Q: What does DFT (r2SCAN) give for Nb5Pb intermetallic (space group Cmmm)?
A: The D(E) averaged from about 0.2 eV below to about 0.2 eV above EF is 0.789 states/eV per atom, the GH is 54.54 GPa, the Hill Young's modulus EH is 147.3 GPa, the VRH Poisson's ratio is 0.350, the polycrystalline longitudinal sound velocity is 4.905 km s⁻¹ and the shear sound speed (polycrystalline) is 2.353 km s⁻¹.

Q: What does rev-vdW-DF2 give for Zr3PtSe6Te2 (space group P3m1) (pressure: 4.5 GPa)?
A: The cell volume per atom is 23.1 A^3/atom.

Q: What does DFT (PBEsol) give for In4Ga2AsSb5 (space group Pmm2) (remark: without LO-TO splitting)?
A: The highest phonon wavenumber at q = 0 (without LO–TO splitting) is 230 cm⁻¹.

Q: What does DFT (r2SCAN) give for Mn7Sn intermetallic (space group Fm-3m)?
A: The mass per unit volume is 6.432 g/cc, the average nearest-neighbor distance ⟨dNN⟩ is 2.843 Å, the a-axis length is 8.040 Å and the average distance from the Sn site to its 12 nearest neighbors is 2.843 Å.

Q: What does DFT (PBEsol) give for RuRhCo2Al4 intermetallic (space group I4/mmm) (ε_biax = +0.75% in the (001) plane)?
A: The cell volume per atom is 12.4 A^3/atom.

Q: What does optPBE-vdW give for Nb2CoSb (space group P21/m)?
A: The D(E) averaged from about 0.2 eV below to about 0.2 eV above EF is 0.881 states/eV per atom, the spin polarisation in the vicinity of the Fermi level is 22.65 % and the maximum site-projected spin moment is 0.480 μ_B.

Q: What does MACE-MPA-0 (machine-learned potential) give for WPd3 intermetallic (space group P4/mmm)?
A: The GH is 83.67 GPa, the Hill Young's modulus EH is 220.7 GPa, the elastic modulus C11 is 356.8 GPa, the elastic modulus C12 is 119.2 GPa, the elastic modulus C13 is 149.2 GPa and the elastic modulus C33 is 282.6 GPa.

Task: estimate the Stillinger-Weber (force field) result for ordered Hg0.5Zn0.5Te (space group P6_3mc).
Answer: GH 17.08 GPa, Hill Young's modulus EH 45.81 GPa, elastic modulus C11 77.63 GPa, elastic modulus C12 38.72 GPa, elastic modulus C13 32.90 GPa and elastic modulus C33 69.34 GPa

Task: estimate the DFT (r2SCAN) result for Mg2Sc2Pd3Pt9 intermetallic (space group I4/mmm).
Answer: enthalpy of formation -0.83 eV atom⁻¹

Q: What does DFT (PBEsol) give for Mn2Fe3Pt3 intermetallic (space group R3m) (pressure: 9 GPa) (remark: doubtful: the cells may be in different spin or electronic states, so their differences needn't come from the stated change)?
A: The ΔV/V is -9.156 %.

Task: estimate the N12 result for the hafnium aluminum carbide Hf2AlC (space group P6_3/mmc) (lattice fixed to that of Ta2AlC).
Answer: D(E) averaged from about 0.2 eV below to about 0.2 eV above EF 0.335 states/eV per atom

Task: estimate the PBE0@PBE result for PbSb2O6 (space group P-31m).
Answer: calculated band gap 3.83 eV
As measured, it has a band gap of 3.54 eV (powder, UV-vis diffuse reflectance).

Task: estimate the rev-vdW-DF2 result for RuCoCuAl intermetallic (space group P4mm).
Answer: magnetic moment per atom 0.37 μB/atom

Q: What does LAK give for the niobium cobalt ruthenium silicide Nb3Co2RuSi3 (space group P3m1) (remark: doubtful: it includes the strain energy of another functional's geometry)?
A: The enthalpy of formation is -0.14 eV atom⁻¹.

Q: What does hybrid DFT (HSE06) give for InCoS2 (space group R-3m)?
A: The calculated band gap is 0.00 eV.

Task: estimate the DFT (r2SCAN) result for Hf2NbMo3 (space group R-3m).
Answer: D(E) averaged from about 0.2 eV below to about 0.2 eV above EF 0.559 states/eV per atom